Compound & Symmetry & System & Method & Remark & Result \\
\hline
Ba2OSe & P4/nmm, No. 129 & - & r2SCAN+rVV10 & - & net magnetization 0.0 μ_B/atom \\
Ni7PtSi8 & P-1, No. 2 & (-111) surface, treated as non-magnetic & r2SCAN+rVV10 & - & vacuum work function 4.7 eV \\
SrAs2 & P2_1/m, No. 11 & - & r2SCANh & - & net magnetization 0.0 μ_B/atom \\
NaCuHfSe3 & Pnma, No. 62 & - & r2SCAN meta-GGA & - & elongation ratio of the Wulff shape 1.15; degree of flatness of the equilibrium particle shape 1.7; proportion of the equilibrium particle surface occupied by the dominant facet type 32 %; Wulff-shape surface energy Σγ_hkl A_hkl/ΣA_hkl 0.398 J m-2; energy of formation of a 5 nm nanocrystal -1.155 eV per atom; equilibrium crystal shape (ECS) sphericity Ψ 0.88 \\
AgTa3O8 & Ibam & - & r2SCAN meta-GGA & - & density 9.70 g cm⁻³; formation energy ΔEcp relative to the most competing phases 10 meV/atom; cohesive energy (E_coh) 6.85 eV per atom \\
MgCdSi2P4 & I-4, No. 82 & - & G0W0@r2SCAN (with r2SCAN's spin-orbit coupling added) & - & theoretical smallest direct gap from G0W0 with spin-orbit coupling 2.31 eV; theoretical Eg,dir − Eg (G0W0+SOC) 0.00 eV \\
PdSe2 & C2/c & interstitial Ag & the study of a defect (r2SCAN, against HSE06's band edges) & - & ΔHf of the defect at EF = E_VBM + Eg/2 in its most favorable growth limit 0.93 eV; ΔEf of the interstitial (EF at mid-gap, μ of the pure element) 0.81 eV \\
ScIrAl5 & P4/mmm, No. 123 & (103) surface & r2SCAN meta-GGA & - & surface formation energy 1.7 J m-2 \\
wolframite-type magnesium tungstate & P2/c, No. 13 & - & a hybrid's calculation of manganese's light (HSE06 ΔSCF on r2SCAN+U's structure, scaled to measurement) & - & Mn²⁺ photoluminescence (PL) energy 1.787 eV \\
CaSn4Te5 & I4/mmm & (110) surface, against: InP & HSE06, as a correction to r2SCAN+rVV10 & about 0.8 eV more on a face of like energy & IP (HSE06) 4.05 eV; EA (HSE06) 3.50 eV \\
HfNi5 & F-43m, No. 216 & - & r2SCAN meta-GGA & - & elongation ratio of the Wulff shape 1; degree of flatness of the equilibrium particle shape 1; Wulff-shape surface energy Σγ_hkl A_hkl/ΣA_hkl 2.423 J m-2; energy of formation of a 5 nm nanocrystal -0.091 eV per atom; equilibrium crystal shape (ECS) sphericity Ψ 0.98 \\
Zr5Sn4 & P6_3/mcm, No. 193 & - & r2SCAN+rVV10, with faces that a learned potential relaxed and DFT didn't & - & formation energy of a 5 nm nanoparticle from MLIP-relaxed slabs (no DFT relaxation) -0.406 eV per atom \\
ScRhSi & Pnma & - & r2SCAN+rVV10 & - & cell volume per atom 16 Å³/atom \\
RuGa15Ge4Sb8Te4 & Cm, No. 8 & - & r2SCAN+rVV10 & - & maximum local moment m_max 0.31 μ_B; net magnetization 0.00 T; ferromagnetic stabilization energy relative to the lowest competing magnetic order -12 meV per magnetic atom \\
Mn2CoB2 & Cmmm, No. 65 & - & r2SCAN meta-GGA & - & maximum local moment m_max 2.71 μ_B; net magnetization 1.76 T; magnitude of the spin polarisation P at the Fermi energy 53 %; ferromagnetic stabilization energy relative to the lowest competing magnetic order 52 meV per magnetic atom \\
Cu2BeSnS4 & I-4 & (102) surface & HSE06, as a correction to r2SCAN & - & IP (HSE06) 6.05 eV; EA (HSE06) 4.18 eV \\
TbCu3Te3 & Pnnm, No. 58 & - & r2SCAN meta-GGA & - & bulk modulus K 58 GPa \\
RhAu7 & Fm-3m, No. 225 & (331) surface & r2SCAN+rVV10 & - & surface formation energy 1.6 J m-2 \\
SrCaInN & Cmcm & (001) surface & r2SCAN meta-GGA & - & vacuum work function 3.2 eV \\
Sn3GeTe4 & R3m, No. 160 & - & r2SCAN+rVV10 & - & degree of flatness of the equilibrium particle shape 1.04 \\
Pd3Te8 & R-3, No. 148 & - & r2SCAN meta-GGA & - & net magnetization 0.0 μ_B/atom \\
Cu3Au-type Ni3Pt & - & (110) surface & r2SCAN meta-GGA & - & vacuum work function 4.6 eV \\
CrSnO2 & R-3m, No. 166 & temperature: 300 & Boltzmann equation in r2SCAN & without scattering by electrons or spins; metallic, and in good metals electrons carry most of the heat; the lattice part leaves out scattering by electrons, so may be too high & orientation-averaged phonon thermal conductivity at room temperature from r²SCAN Boltzmann transport calculations 23.44 W m-1 K-1; minimum over directions of the lattice thermal conductivity κl at room temperature from r2SCAN Boltzmann transport 10.53 W m-1 K-1; highest-to-lowest directional ratio of lattice thermal conductivity κl at room temperature obtained by solving the BTE with r2SCAN force constants 2.84 \\
Co2VTe2 & Pnma, No. 62 & - & r2SCAN+rVV10 & the magnetic order is undecided & net magnetization 0.0 μ_B/atom \\
BiSc4Te3 & I4/mmm & - & r2SCAN+rVV10 & - & bulk modulus K 69 GPa \\
Ba2MgO3 & C2/c, No. 15 & - & r2SCAN meta-GGA & - & density 5.43 g cm⁻³; formation energy ΔEcp relative to the most competing phases 31 meV/atom; cohesive energy (E_coh) 5.18 eV per atom \\
Th2Ni7 & R-3m, No. 166 & - & r2SCAN meta-GGA & - & shear modulus G 58 GPa; Young's modulus E 156 GPa \\
NaSmSe2 & R-3m, No. 166 & (10-14) surface & band alignment in G0W0 (on r2SCAN's bands) & about 1.7 eV less on a face of like energy; 4f levels left out & IP (G0W0) 6.21 eV; G0W0 electron affinity 2.93 eV; G0W0 driving force for oxygen evolution at pH 7 0.95 eV; limiting driving force for water splitting at pH 7 on the most stable surface (G0W0) 0.95 eV \\
Mg16S15Br & I-43m, No. 217 & - & DFT (PBEsol) & - & net magnetization 0.0 μ_B/atom \\
cubic perovskite lead hafnate & - & - & DD-r2SCANH with spin-orbit coupling & - & lowest direct band-to-band transition energy minus band gap in DD-r2SCANH 0.00 eV \\
LaIr3Ge2 & Imma, No. 74 & - & r2SCAN meta-GGA & - & E_f -0.7 eV per atom \\
SrZrSe3 & Pnma & - & HSE06+D3 & - & net magnetization 0.0 μ_B/atom \\